Computed values

crystal & space group & system & theory & remark & result & experimental value \\
\hline
PbCaSb4O12 & P-31m & +2% strain along [1-100], no Poisson relaxation & GGA-PBEsol & - & tension-positive uniaxial stress 4.565 GPa & - \\
ordered Mg0.5Zn0.5S0.75Se0.25 & P3m1 & - & GGA-PBEsol & - & D_calc 3.395 g/cm^3; average nearest-neighbor distance 2.374 Å; lattice parameter along the a axis 3.939 Å; lattice parameter c 12.90 Å; Mg-site bond length averaged over the 4 nearest neighbours 2.445 Å & - \\
Hf2ZrGeO8 & P2 & - & HSE06 hybrid DFT & - & calculated energy gap 5.57 eV & - \\
BiTaPI & P3m1 & - & DFT-LDA & doubtful: it includes the strain energy of another functional's geometry & E_f -0.02 eV/atom & - \\
Fe5Co3Pd2 & P4/mmm & - & GGA-PBEsol & - & D_calc 9.336 g/cm^3; average nearest-neighbor distance 2.482 Å; lattice parameter along the a axis 2.729 Å; lattice parameter c 15.98 Å; Pd-site bond length averaged over the 12 nearest neighbours 2.673 Å & - \\
Ni2AgSn & Fm-3m & - & DFT-LDA & - & N(E_F) 0.574 states/eV per atom; mean Fermi speed 6.145 10⁵ m/s & - \\
TiGaAl2Sb4 & P-4m2 & - & GGA-PBE & - & min. optical phonon freq. at Γ (imag. as negative) 34.09 cm-1 & - \\
Pb2HfNbO6 & P4/mmm & - & MACE-MPA-0 (machine-learned potential) & - & cell volume per atom 14.1 Å³/atom & - \\
Ge2Bi2SeTe4 & Cm & - & WC & - & calculated minimum direct energy gap 0.328 eV & - \\
Li3As (lithium arsenide) & Fm-3m & - & r2SCANh & - & calculated minimum direct energy gap 3.535 eV & - \\
fcc nickel & - & - & GGA-PBEsol & - & mean density of states in a window of roughly ±0.2 eV centred on E_F 1.626 states/eV per atom; mean Fermi speed 2.901 10⁵ m/s; near-E_F spin polarization -78.79 %; Hill shear modulus 109.0 GPa; Hill Young's modulus E_H 282.7 GPa; C11 320.6 GPa & shear modulus = 76 GPa (electroformed), Young's modulus = 200 GPa (fcc, 298 K), C11 = 251 GPa (cubic, single crystal, 298 K, adiabatic) \\
ScGaSe2Te & R3m & - & optB88-vdW & - & min. optical phonon freq. at Γ (imag. as negative) -39.03 cm-1 & - \\
cubic potassium antimonide & Fm-3m & at a pressure of 1 GPa & MACE-MPA-0 (machine-learned potential) & without LO-TO splitting & highest Γ-point phonon frequency 136 cm-1 & - \\
Sr2ZrTaO6 & P4/mmm & - & GGA-PBE & - & mean density of states in a window of roughly ±0.2 eV centred on E_F 0.173 states/eV per atom & - \\
ScGa3O6 & Cm & +3% biaxial strain in the (001) plane & GFN1-xTB (tight binding) & - & cell volume per atom 10.8 Å³/atom & - \\
ordered Sn0.25Ge0.75Te & Cmmm & - & PET-OMAD-S (machine-learned potential) & - & cell volume per atom 26.9 Å³/atom & - \\
inverse spinel magnesium gallate & Imma & -1.6% axial strain in the [010] direction & HSE06@PBE & - & calculated energy gap 4.53 eV & - \\
Zn2SnGeO6 & R3 & - & rigid-ion Morse (force field) & - & Hill shear modulus 108.8 GPa; Hill Young's modulus E_H 278.4 GPa; C11 362.1 GPa; C12 133.1 GPa; C13 133.6 GPa; C33 363.9 GPa & - \\
Si & Pm-3m & at 10 GPa & GGA-PBE & - & mean density of states in a window of roughly ±0.4 eV centred on E_F 0.407 states/eV per atom & - \\
CdTe & I4/mmm & - & PET-MAD-S 1.6 (machine-learned potential) & - & energy relative to the rock-salt phase 0.00 meV per atom & - \\
ordered Na0.5Li0.5TaO2 & P-3m1 & -0.8% biaxial strain parallel to (0001) & PET-OMat-S (machine-learned potential) & - & elastic strain energy 2.033 meV per atom; mean in-plane stress σ_∥ (positive = tensile) -3.905 GPa & - \\
Sn3Si2GeS12 & P2 & at 2.5 GPa & GGA-PBE & without LO-TO splitting & highest Γ-point phonon frequency 527 cm-1 & - \\
FePO3 & R3m & -1.5% biaxial strain parallel to (0001) & PET-OMat-S (machine-learned potential) & - & cell volume per atom 13.4 Å³/atom & - \\
PdCo2Ni & P4/mmm & - & PET-OMat-S (machine-learned potential) & - & incompressibility 173 GPa & - \\
La3Ti2N3O4 & I-4m2 & -1.5% uniaxial strain along [001], other dimensions held & GGA-PBE & - & calculated energy gap 0.92 eV & - \\
NiAs-type NiTe & P63/mmc & -0.5% biaxial strain in the (0001) plane & DFT-LDA & doubtful & mean Fermi speed 4.830 10⁵ m/s & - \\
ZrSnS4 & - & two-dimensional (2D) nanosheet, uniaxial ΔL/L_0 = +2% along the in-plane direction orthogonal to a shortest lattice vector & GGA-PBE & - & IP 6.56 eV & - \\
MnTe (manganese(II) telluride) & Cmcm & - & MACE-MPA-0 (machine-learned potential) & doubtful: it relaxed to a cell whose proportions differ from the given one's by over 8% & cell volume per atom 23.9 Å³/atom & MnTe (P63/mmc): volume = 24.89 Å³/atom (diffraction) \\
AlBN2 & R3m & - & GW (G0W0@PBE) & - & calculated energy gap 4.60 eV & - \\
Zr2Ge2PCl & P4mm & - & GGA-PBE & doubtful & mean density of states in a window of roughly ±0.2 eV centred on E_F 0.193 states/eV per atom & - \\
ordered Si0.5Ge0.375Sn0.125 & Pm & -1.5% biaxial strain parallel to (100) & HSEsol & - & calculated energy gap 0.19 eV & - \\
AlBNP & P-6m2 & - & PBEsol+D3(BJ) & - & cell volume per atom 14.3 Å³/atom & - \\